compound & symmetry & experiment & method & result \\
\hline
hexagonal-diamond germanium & - & Ge (Fd-3m): shear modulus = 55.3 GPa, Young's modulus = 129 GPa, Poisson's ratio = 0.278 (close to -s12/s11, cube-axis value), microindentation hardness = 800 kgf/mm² (single crystal), longitudinal speed of sound = 5400 m/s (low frequency) & GGA-PBEsol & shear modulus (Hill average) 46.58 GPa; Young's modulus (Hill average) 113.0 GPa; energy relative to the Cmcm structure -74.32 meV/atom; Poisson's ratio (Hill average) 0.213; Vickers hardness (empirical estimate) 7.033 GPa; longitudinal speed of sound in a polycrystal 4.914 km/s \\
Fe1 Se1 Te1 & Pmn21, orthorhombic & - & MACE-MPA-0 (machine-learned potential) & shear modulus (Hill average) 69.49 GPa; Young's modulus (Hill average) 161.5 GPa; Poisson's ratio (Hill average) 0.162; longitudinal speed of sound in a polycrystal 4.704 km/s; transverse speed of sound in a polycrystal 2.988 km/s; elastic Debye temperature 368.8 K \\
Mg5S3Se2 & R3m & - & MACE-MPA-0 (machine-learned potential) & shear modulus (Hill average) 18.33 GPa; Young's modulus (Hill average) 49.19 GPa; elastic constant C11 79.08 GPa; elastic constant C12 44.05 GPa; elastic constant C13 34.18 GPa; elastic constant C33 83.32 GPa \\
Be3 Cd1 S2 Se2 & P3m1, trigonal & - & PET-OMAD-S (machine-learned potential) & shear modulus (Hill average) 37.86 GPa; Young's modulus (Hill average) 96.72 GPa; elastic constant C11 118.4 GPa; elastic constant C12 45.34 GPa; elastic constant C13 39.67 GPa; elastic constant C33 171.8 GPa \\
Sr2MnVO6 & P4/mmm & - & PET-OMat-S (machine-learned potential) & shear modulus (Hill average) 79.86 GPa; Young's modulus (Hill average) 197.9 GPa; elastic constant C11 262.4 GPa; elastic constant C12 89.28 GPa; elastic constant C13 86.05 GPa; elastic constant C33 141.6 GPa \\
Al1 N3 Sc2 & I4/mmm, tetragonal & - & GGA-PBE & shear modulus (Hill average) 154.9 GPa; Young's modulus (Hill average) 370.2 GPa; elastic constant C11 418.8 GPa; elastic constant C12 53.58 GPa; elastic constant C13 126.7 GPa \\
tungsten triselenide & Pm-3m, cubic & - & PET-OMAD-S (machine-learned potential) & shear modulus (Hill average) 29.46 GPa; Young's modulus (Hill average) 79.19 GPa; elastic constant C11 187.3 GPa; elastic constant C12 33.40 GPa; elastic constant C44 13.44 GPa \\
Hg2 S1 Se1 & P3m1, trigonal & - & MACE-MPA-0 (machine-learned potential) & shear modulus (Hill average) 12.89 GPa; Young's modulus (Hill average) 35.12 GPa; elastic constant C11 59.29 GPa; elastic constant C12 35.80 GPa; elastic constant C13 29.55 GPa; elastic constant C33 75.42 GPa \\
wurtzite SiGe & P63mc & - & GGA-PBEsol & shear modulus (Hill average) 55.95 GPa; Young's modulus (Hill average) 136.7 GPa; energy relative to the P3m1 structure 6.23 meV/atom \\
Ta3 V8 W1 & R3m, rhombohedral & - & PET-OMat-S (machine-learned potential) & shear modulus (Hill average) 58.13 GPa; Young's modulus (Hill average) 158.9 GPa; elastic constant C11 274.9 GPa; elastic constant C12 158.9 GPa; elastic constant C13 161.8 GPa; elastic constant C33 276.4 GPa \\
AlIn3N4 & Pm-3m & - & GGA-PBEsol & shear modulus (Hill average) 117.7 GPa; Young's modulus (Hill average) 293.5 GPa; elastic constant C11 308.1 GPa; elastic constant C12 136.4 GPa; elastic constant C44 145.3 GPa \\
HfNbO4 & C2/m & - & GGA-PBE & shear modulus (Hill average) 51.60 GPa; Young's modulus (Hill average) 141.0 GPa; Poisson's ratio (Hill average) 0.366; longitudinal speed of sound in a polycrystal 6.082 km/s; transverse speed of sound in a polycrystal 2.794 km/s; elastic Debye temperature 388.5 K \\
Co3 Fe4 Ni1 & I4/mmm, tetragonal & - & PET-OMat-S (machine-learned potential) & shear modulus (Hill average) 43.95 GPa; Young's modulus (Hill average) 121.3 GPa; elastic constant C11 280.8 GPa; elastic constant C12 56.10 GPa; elastic constant C13 165.1 GPa; elastic constant C33 175.4 GPa \\
barium aluminum niobate & Fm-3m, cubic & - & r2SCAN+rVV10 & shear modulus (Hill average) 108.9 GPa; Young's modulus (Hill average) 271.9 GPa; Poisson's ratio (Hill average) 0.248; longitudinal speed of sound in a polycrystal 7.087 km/s; transverse speed of sound in a polycrystal 4.100 km/s \\
Co4 Lu1 P2 & P42/mnm, tetragonal & - & SevenNet-l3i5 (machine-learned potential) & shear modulus (Hill average) 69.95 GPa; Young's modulus (Hill average) 187.2 GPa; elastic constant C11 245.2 GPa; elastic constant C12 158.2 GPa; elastic constant C13 161.8 GPa; elastic constant C33 286.7 GPa \\
Pd1 Pt2 Si1 & P21/m, monoclinic & - & PET-OMat-S (machine-learned potential) & shear modulus (Hill average) 33.10 GPa; Young's modulus (Hill average) 92.47 GPa \\
Lu2 Nb1 O8 Ta1 & C2, monoclinic & - & MACE-MPA-0 (machine-learned potential) & shear modulus (Hill average) 70.37 GPa; Young's modulus (Hill average) 184.0 GPa; Poisson's ratio (Hill average) 0.307; longitudinal speed of sound in a polycrystal 5.417 km/s; transverse speed of sound in a polycrystal 2.858 km/s; elastic Debye temperature 414.6 K \\
B2 caesium bromide & - & shear modulus = 8.9 GPa (298 K, Hill average of single-crystal elastic constants, ultrasonic), Young's modulus = 23 GPa (cubic, polycrystal, 293 K), C11 = 30 GPa (single crystal, 298 K, adiabatic), C12 = 8.4 GPa (CsCl structure, single crystal, 298 K, adiabatic, ultrasonic), C44 = 7.5 GPa (CsCl structure, single crystal, 298 K, adiabatic, ultrasonic) & GGA-PBE & shear modulus (Hill average) 6.57 GPa; Young's modulus (Hill average) 16.73 GPa; elastic constant C11 26.78 GPa; elastic constant C12 5.00 GPa; elastic constant C44 4.63 GPa \\
hexagonal zinc(II) selenide & - & ZnSe (F-43m): shear modulus = 29.1 GPa, Young's modulus = 69 GPa & PET-OMAD-S (machine-learned potential) & shear modulus (Hill average) 29.04 GPa; Young's modulus (Hill average) 75.70 GPa; elastic constant C11 106.1 GPa; elastic constant C12 49.11 GPa; elastic constant C13 36.73 GPa; elastic constant C33 120.3 GPa \\
Be1 Li1 P1 & P4/nmm, tetragonal & - & WC & shear modulus (Hill average) 47.47 GPa; Young's modulus (Hill average) 114.8 GPa; elastic constant C11 180.6 GPa; elastic constant C12 7.99 GPa; elastic constant C13 24.05 GPa \\
Mg6 O12 Se1 W1 & R-3, rhombohedral & - & GGA-PBEsol & shear modulus (Hill average) 76.72 GPa; Young's modulus (Hill average) 195.2 GPa; elastic constant C11 251.9 GPa; elastic constant C12 86.56 GPa; elastic constant C13 95.96 GPa \\
GaAlN2 & P4/mmm & - & GGA-PBEsol & shear modulus (Hill average) 184.1 GPa; Young's modulus (Hill average) 443.0 GPa; elastic constant C11 545.5 GPa; elastic constant C12 28.23 GPa; elastic constant C13 173.6 GPa \\
Cs2 O3 Pb1 & Cmcm, orthorhombic & - & GGA-PBEsol & shear modulus (Hill average) 10.12 GPa; Young's modulus (Hill average) 28.08 GPa; Poisson's ratio (Hill average) 0.387; longitudinal speed of sound in a polycrystal 2.899 km/s; transverse speed of sound in a polycrystal 1.245 km/s \\
ferroelectric lithium metatantalate & R3c, rhombohedral & shear modulus = 92.02 GPa (trigonal, 298 K, Hill average of single-crystal elastic constants), Young's modulus = 200 GPa (approximate value), C11 = 233 GPa (trigonal, single crystal), C12 = 47 GPa (single crystal, 298 K), C13 = 80 GPa (trigonal, single crystal, constant electric field), C33 = 275 GPa (trigonal, single crystal, constant electric field) & GGA-PBEsol & shear modulus (Hill average) 88.72 GPa; Young's modulus (Hill average) 216.3 GPa; elastic constant C11 230.5 GPa; elastic constant C12 51.00 GPa; elastic constant C13 82.46 GPa; elastic constant C33 271.4 GPa \\